First-principles data

[LDA] Ta (I4/mmm): atomic volume = 17.6 Å^3/atom; vs measured: Ta (P-421m): volume = 18.34 Å³/atom (diffraction)
[PBE] ordered ScTa0.5Nb0.5N2 (P3m1), under biaxial strain of -1.2% in the (11-20) plane: atomic volume = 10.8 Å^3/atom
[PBE] ordered Sn0.875Ge0.125 (Cm): atomic volume = 35.4 Å^3/atom
[PET-MAD-S 1.6 (machine-learned potential)] Al4As3PO16 (I-4), -3% uniaxial strain along [001]: atomic volume = 16.1 Å^3/atom